DFT results

formula & space group & case & method & result & observed \\
\hline
MgZnO2 & P4/nmm & at 4 GPa & r2SCAN0 & calculated lowest direct band-gap energy E_dir 6.171 eV & MgZnO2 (alloy, P63mc): band gap = 4.5 eV (film) \\
Cu₂CdGeSe₃Te & Cm & uniaxial strain ε = +1% along [010] & DFT-HSE06 & calculated lowest direct band-gap energy E_dir 0.815 eV; strain energy 0.517 meV/atom; uniaxial stress σ (positive in tension) 0.677 GPa & - \\